Simulation summary

Co2PtSc (P4/mmm) was studied in AM05 (remark: doubtful: it includes the strain energy of another functional's geometry), where its energy of formation equals -0.35 eV per atom.
Within GGA-PBEsol, D019 MoCo3 (P63/mmc) is found to have a volume of 11.1 Å³ per atom. Experimentally, MoCo3 (P63/mmc) has a volume of 11.69 Å³/atom (diffraction).